We ran HISS on Zr2AuC (Cmcm, no. 63) and found that its calculated band gap is 0.00 eV.
We ran r²SCAN+rVV10 on B2 VRu (Pm-3m, no. 221) (remark: doubtful: a missing or small moment may come from starting with too little spin, or none) and found that its volume is 13.2 Å³ per atom. In the lab, it shows a volume of 13.50 Å³/atom (diffraction).
We ran HISS on a substitutional Mn impurity at the Ir site (Mn_{Ir}) (site 1 of 2) in Ti6Ir7Al16 (Fm-3m, no. 225) (1 out of 7) and found that its density of states within about 0.4 eV of the Fermi level is 0.224 states/eV per atom, its spin polarisation near the Fermi level is -27.85 %, its net spin moment of the cell is 4.698 μB and its largest spin moment on one atom is 4.235 μB.
When the (11-20) surface of FrRuF6 (R-3m, no. 166) (slab thickness = 4.1 Å) is calculated with hybrid DFT (HSE06), the calculated band gap is 3.82 eV.
When CaY2Te3 (P-3m1) is calculated with hybrid DFT (HSE06), the density of states within about 0.2 eV of the Fermi level is 0.312 states/eV per atom.
We ran TM on a neutral Sb-site vacancy (V_{Sb}) (site 5 of 5) in Ga4Al2AsSb5 (P1, no. 1) (36-atom host supercell, chemical potentials taken from the elemental phases) (remark: doubtful: it includes the strain energy of another functional's geometry) and found that its formation energy is 2.89 eV.
When Cd2HgMg2S4Se (Imm2, no. 44) is calculated with DFT (r2SCAN), the mean distance from Hg to its 6 nearest neighbours is 2.791 Å.
When TiTa3W2N6 (P3m1) is calculated with SCAN (remark: doubtful: it includes the strain energy of another functional's geometry), the formation energy is -0.94 eV per atom.
When orthorhombic MgGeN2 is calculated with DD-r²SCANH, the calculated widest gap near the Fermi level is 4.960 eV and the calculated gap between filled and empty levels is 4.960 eV. As measured, MgGeN2 (Pna21) has a band gap of 4.28 eV (film, optical transmittance).
We ran DFT-PBEsol on Mn2FeCoC4 (C2) and found that its magnetic moment is 0.12 μB per atom.
When the (110) surface of GaAlNAs (Pmn21, no. 31) (slab thickness = 12.6 Å) is calculated with OFR2, the electron affinity is 5.04 eV.
We ran DFT (LDA) on the (110) surface of Ti2VSn (P4/mmm) (4.7 Å film) and found that its work function is 4.81 eV.
When the (110) surface of Pb5SSe2Te2 (I4mm, no. 107) (slab thickness = 8.8 Å) is calculated with HISS, the electron affinity is 3.61 eV.
We ran DFT-PBEsol on Cu5GaAl2 (I4/mmm, no. 139) (remark: without LO-TO splitting) and found that its highest zone-center phonon is 317 cm⁻¹.
When Cs3GaAs2 (C2/c, no. 15) is calculated with PBEsol+D3(BJ), the electron effective mass is 0.24 electron masses.
We ran DFT (LDA) on PdAu3In2 (C2/m, no. 12) and found that its density of states within about 0.4 eV of the Fermi level is 0.303 states/eV per atom.
When the (100) surface of ordered Mg0.5Zn0.5O (P-4m2, no. 115) (slab thickness = 4.9 Å) is calculated with HSE06+BSE, the binding energy of the lowest direct exciton is 1.636 eV and the energy of the lowest bright exciton is 1.988 eV.
When a substitutional Co impurity at the Pt site (Co_{Pt}) in PtPdCuSn (I-4m2, no. 119) (1 out of 8) is calculated with hybrid DFT (HSE06), the density of states within about 0.4 eV of the Fermi level is 0.278 states/eV per atom.
We ran hybrid DFT (HSE06) on the (010) surface of CsK2Cl3 (Immm, no. 71) (slab thickness = 13.1 Å) and found that its calculated smallest direct gap is 5.989 eV.
We ran DFT (r2SCAN) on Cs6GaBAs4 (C2, no. 5) and found that its elastic Debye temperature is 99.08 K.
We ran DFT-PBEsol on a neutral O-site vacancy (V_{O}) (site 4 of 4) in HfGe3O8 (P2/m, no. 10) (48-atom host supercell, chemical potentials taken from the elemental phases) and found that its formation energy is 5.39 eV.
We ran DFT-PBEsol on GaAlSe3 (R3c, no. 161) and found that its formation energy is -0.62 eV per atom.
We ran DFT-PBEsol on the (11-20) surface of Mg4IrRhGe2 (P-6m2, no. 187) (slab thickness = 4.3 Å) and found that its density of states within about 0.2 eV of the Fermi level is 0.729 states/eV per atom.
We ran PBEsol+D3(BJ) on MgAl2GeN4 (I-42m) and found that its calculated band gap is 3.33 eV.